Computed values

| Formula | Symmetry | Case | Method | Remark | Result | measured |
|---|---|---|---|---|---|---|
| YIr3Sn2 | #183 | - | r²SCAN | - | ρ_calc 12.52 g/cm^3; decomposition energy (negative if stable) 82 meV atom⁻¹; cohesive energy (E_coh) 5.84 eV per atom; total density of states (TDOS) at E_F 0.25 per eV per atom | - |
| Mg2Cr8Ir4Pd9Ag | #6 | - | r²SCAN | - | cell volume per atom 14.6 Å³/atom | - |
| CsGaS2-mC16 | - | - | HSE | - | theoretical min. direct gap 4.23 eV; theoretical fundamental gap including spin–orbit effects 4.23 eV; ρ_calc 3.41 g/cm^3; decomposition energy (negative if stable) -47 meV atom⁻¹ | - |
| Sn(SO4)(SeO4) | #147 | - | r2SCAN+rVV10 | - | formation energy per atom -1.21 eV per atom | - |
| ordered Mg1.5Hg0.5Pt3Ga(113) surface | #123 | - | RPBE | - | E_ad of Cl using RPBE -0.77 eV | - |
| Sr2Ta2O7 | Cmc21 | - | r2SCAN+rVV10 | - | ρ_calc 7.08 g/cm^3; decomposition energy (negative if stable) -3 meV atom⁻¹; cohesive energy (E_coh) 7.03 eV per atom | - |
| CoNi2(0001) surface | #164 | slab: large | RPBE | - | E_ad of O using RPBE 0.53 eV | - |
| Li2ZnSiS4 | Pmn21 | - | r2SCAN+rVV10 | - | cell volume per atom 19.0 Å³/atom | - |
| CsBa11La4Au24Zn8 | #191 | - | r²SCAN | - | magnetic moment 0.00 μB per atom | - |
| LiGaAl2As2Se2 | #115 | - | G0W0 with spin-orbit coupling | - | theoretical band gap E_g 2.82 eV | - |
| Li2Mg2Mo3O8 | #8 | - | GGA-PBEsol | - | formation energy per atom -2.14 eV per atom | - |
| Ti2Mn3Ge | #194 | - | r²SCAN | - | ρ_calc 6.51 g/cm^3; decomposition energy (negative if stable) 59 meV atom⁻¹; cohesive energy (E_coh) 4.11 eV per atom; total density of states (TDOS) at E_F 0.58 per eV per atom | - |
| K2PdSe2 | #71 | - | r2SCAN+rVV10 | - | ρ_calc 4.30 g/cm^3; decomposition energy (negative if stable) -63 meV atom⁻¹; cohesive energy (E_coh) 3.39 eV per atom | - |
| LuCuI4(011) surface | #7 | - | r²SCAN | - | γ_surf 0.09 J m-2 | - |
| anti-NiAs-type NbN | - | - | r²SCAN | - | modulus of elasticity in shear 212 GPa; modulus of elasticity in tension 525 GPa | NbN (hexagonal epsilon-NbN, P63/mmc): shear modulus = 200.5 GPa (ceramic, 300 K, ultrasonic interferometry); NbN (phase not stated): Young's modulus = 493 GPa |
| Lu2Ni2O7 | #227 | - | r2SCANh | - | theoretical min. direct gap 1.74 eV; ρ_calc 8.54 g/cm^3; decomposition energy (negative if stable) 41 meV atom⁻¹ | - |
| MnTa3O6 | P6322 | - | r²SCAN | - | maximum on-site magnetic moment 4.25 μB; net magnetization 0.46 T; absolute spin polarisation at the Fermi level 24 %; energy of the lowest non-ferromagnetic order relative to the ferromagnetic state 5 meV per magnetic atom | - |
| IrCuAl2 | Fm-3m | - | r2SCAN+rVV10 | - | theoretical band gap E_g 0.00 eV | - |
| Pt3CuSn4 | #164 | - | r²SCAN | - | ρ_calc 11.73 g/cm^3; decomposition energy (negative if stable) 15 meV atom⁻¹; cohesive energy (E_coh) 4.70 eV per atom; total density of states (TDOS) at E_F 0.39 per eV per atom | - |
| ZnAl2As2Te | Pmn21 | - | HSE | - | theoretical band gap E_g 1.98 eV | - |
| Mg32TeSe25S6 | #187 | - | r²SCAN | - | decomposition energy (negative if stable) 40 meV atom⁻¹ | - |
| Mo3Pd25In4 | Fm-3m | compare: mixture | LDA | - | DFT-LDA atomic volume 14.72 Å³/atom; formation energy in the local density approximation -0.258 eV per atom; maximum atomic moment m_max within the LDA 0.00 μB | - |
| Cs12TiSn3Te12(01-1) surface | #1 | - | r²SCAN | may be polar | γ_surf 0.21 J m-2 | - |
| GdZr6NbO16 | #1 | - | r²SCAN | the magnetic order is undecided | maximum on-site magnetic moment 6.85 μB; net magnetization 0.28 T; energy of the lowest non-ferromagnetic order relative to the ferromagnetic state 0.0 meV per magnetic atom | - |
| ScGa2(011) surface | #74 | - | r²SCAN | - | γ_surf 1.16 J m-2 | - |
| CaMgNiH4 | #198 | - | r²SCAN | - | bulk modulus K 51 GPa | - |
| Mg2ZnO3 | #36 | - | r2SCAN+rVV10 | - | ρ_calc 3.83 g/cm^3; decomposition energy (negative if stable) 87 meV atom⁻¹; cohesive energy (E_coh) 4.79 eV per atom | - |
| LaZn3N3 | #194 | elements: metals | HSE | - | lowest E_f (antisite pair) 1.06 eV | - |
| Sn3Si2O(PO4)6(2-1-16) surface | #148 | - | r²SCAN | - | γ_surf 1.19 J m-2 | - |
| B1 SrO | - | - | r²SCAN | - | ρ_calc 5.01 g/cm^3; decomposition energy (negative if stable) -120 meV atom⁻¹; cohesive energy (E_coh) 5.29 eV per atom | density = 5.009 g/cm³ (rock salt, polycrystal), cohesive energy = 1002 kJ/mol, or 5.193 eV per atom (atomization energy of the solid, per formula unit) |
| ZrTaCo4(210) surface | #216 | - | r²SCAN | - | γ_surf 2.55 J m-2 | - |
| Ir4SiTe7 | #146 | - | r²SCAN | - | formation energy per atom -0.31 eV per atom | - |